C6H8N2O2 (P21/c): calculated and measured properties

### Volume
| source | value | notes |
|---|---|---|
| HSE06+D3(BJ) | 8.719 Å³/atom | calculated |
| r2SCAN+D4 | 8.499 Å³/atom | calculated |
| r2SCAN+D3(BJ) | 8.432 Å³/atom | calculated |
| r2SCAN+rVV10 | 8.3 Å³/atom | calculated |
| HSE06+D3 | 8.627 Å³/atom | calculated |
| PBEsol+D3 | 7.953 Å³/atom | calculated |
| rVV10 | 8.479 Å³/atom | calculated |
| r2SCAN+D3(BJ)-ATM | 8.516 Å³/atom | calculated |
| PET-OMAD-S+D3(BJ) (machine-learned potential) | 8.241 Å³/atom | calculated |
| r2SCAN+D3(BJ)+SOC | 8.416 Å³/atom | calculated |
| CHGNet 0.3.0+D3(BJ) (machine-learned potential) | 8.131 Å³/atom | calculated |
| BEEF-vdW | 9.701 Å³/atom | calculated |
| lab | 8.64 Å³/atom | 173 K, diffraction |
| lab | 9.13 Å³/atom | 100 K, diffraction |